Computed values

* Al₂MoO₆(001) surface (P4₂/mnm), film thickness 17.1 Å: r2SCAN meta-GGA electron affinity 4.09 eV
* ordered Cs₀.₂₅K₀.₇₅ScTe₂ (Imm2): r2SCAN meta-GGA mean distance from K to its 6 nearest neighbours 3.543 Å
* Ga3NP2 (Imm2), neutral Ga vacancy (next to 1 N), 30-atom cell: r2SCAN meta-GGA largest shift of a host atom 0.551 Å
* MgSnO₂ (Pmm2), isolated sheet, layer number N = 1: DFT-LDA (remark: doubtful) ionization energy 4.77 eV
* La₃Al₂I₂ (P1̄), Si-for-Al substitution (3-fold site), 1-in-8 replacement: DFT (PBEsol) lattice constant a 4.256 Å, lattice constant b 9.995 Å, lattice constant c 11.06 Å, mean distance from the doped site to its 3 nearest neighbours 2.518 Å, change in volume per atom -0.567 %
* ordered Ta₃.₅Nb₀.₅N₃ (C2/m): DFT (PBEsol) density 14.77 g/cm³, mean distance to the nearest neighbour 2.152 Å, β of the conventional cell 90.11 °, mean distance from Nb to its 4 nearest neighbours 2.169 Å, mean distance from Ta to its 4 nearest neighbours 2.169 Å
* CsBF₄ (cesium fluoborate) (Pnma): r²SCAN+rVV10 formation energy -3.29 eV/atom; vs measured: formation enthalpy -1888 kJ/mol (298.15 K, National Bureau of Standards critical evaluation of thermochemical measurements)
* CaMgMo₂O₈ (P2): HSE06 hybrid DFT (remark: doubtful: it includes the strain energy of another functional's geometry) energy of mixing from MgMoO4 and CaMoO4 in the P2/c structure 37.80 meV/atom
* Y₅Co₂Si (Fmmm), Ca-for-Y substitution (5-fold site), 1-in-20 replacement: optB88-vdW density of states within about 0.4 eV of the Fermi level 1.001 states/eV per atom
* ScNiZn₄ (Pmma), Mn-for-Sc substitution, 1-in-4 replacement: r2SCAN meta-GGA substitution energy 1.70 eV
* Pd₇ZnSb₂As₂(001) surface (I4/mmm), film thickness 14.9 Å: DFT (PBEsol) (remark: doubtful) density of states within about 0.2 eV of the Fermi level 0.465 states/eV per atom
* Ag₄Cu(001) surface (C2/c), film thickness 4.6 Å: r2SCAN meta-GGA work function 4.57 eV
* Ti₂NbIn (Fm3̄m): DFT (PBEsol) bulk modulus 136 GPa
* Pd₃Cu₃Sn₂ (Pmm2): DFT (PBEsol) density of states within about 0.4 eV of the Fermi level 0.367 states/eV per atom
* Mg₂Cr₃GaS₈ (R3̄m), neutral Mg vacancy, 28-atom host supercell, chemical potentials taken from the elemental phases: SevenNet-0 (machine-learned potential) (remark: not the ground state) formation energy 3.01 eV
* BaCaCdAsBi(010) surface (Cmc2₁), film thickness 9.3 Å: DFT (PBEsol) (remark: doubtful: the gap is so narrow that the bands may be crossed or inverted) computed smallest direct gap 0.109 eV
* In₆P₃As₂Sb (P1), neutral Sb antisite on the P site (site 3 of 3), 36 atoms/cell: r²SCAN+D4 computed widest gap near the Fermi level 0.493 eV, computed gap between filled and empty levels 0.493 eV
* LiMgFeO₃ (C2), neutral Mg vacancy, 36-atom host supercell, chemical potentials taken from the elemental phases: DFT (PBEsol) formation energy 4.35 eV
* Ba₂HgO₂Br₂ (C2/m): HISS+SOC computed smallest direct gap 5.653 eV
* TaW6Mo (P4/mmm), neutral Mo-on-W antisite (site 3 of 3), 32-atom cell, from the pure elements: DFT (PBEsol) formation energy -0.03 eV
* HfCrP(001) surface (Pnma), film thickness 7.5 Å: PBEsol+DMFT largest lasting moment of a d shell in the paramagnet 0.450 μB, largest instantaneous moment of a d shell 2.067 μB, mass enhancement of the quasiparticles 1.299
* YRh2Sn (I4/mmm), (100) surface, 8.9 Å film: r²SCAN+SOC (remark: doubtful: it includes the strain energy of another functional's geometry) surface energy 1.21 J/m2
* Mg2PbSnS4 (P2/m), neutral Mg vacancy (site 2 of 2), 32-atom cell: HSE06 hybrid DFT computed widest gap near the Fermi level 0.896 eV, computed gap between filled and empty levels 0.896 eV
* ordered Sn₀.₁Ge₀.₈Si₀.₁ (R3m): r2SCAN meta-GGA lattice constant a 4.059 Å, lattice constant c 49.82 Å
* Ba₂RhPdGa(100) surface (P4/nmm), film thickness 8.9 Å: vdW-DF2 computed band gap 0.00 eV
* Ru₄AlGe₅ (Amm2): DFT-LDA density of states within about 0.4 eV of the Fermi level 0.725 states/eV per atom, largest spin moment on one atom 0.000 μB
* Ta₂CN (P6̄m2): DFT (PBEsol) formation energy -0.82 eV/atom
* Li2CuO2 (C2/m): r²SCAN+D4 largest spin moment on one atom 0.637 μB; vs measured: Li2CuO2 (orthorhombic Immm): ordered moment 0.963 μB (single crystal, for Cu, 2 K, single-crystal neutron diffraction)
* AlNbO₄ (aluminum orthoniobate) (I4₁md): r²SCAN+D3(BJ) volume 10.2 Å³/atom
* Sc5Si3 (P63/mcm), Nb substituting for Sc (8-fold site), 1 in 30: DFT (PBEsol) substitution energy 0.37 eV
* Co₂Pt₂Cu(110) surface (Imm2), film thickness 8.5 Å: SOGGA computed band gap 0.00 eV
* SrBiNO₅ (P1), Sn-for-Bi substitution, 1-in-4 replacement: r²SCAN+D3(BJ)-ATM substitution energy 0.26 eV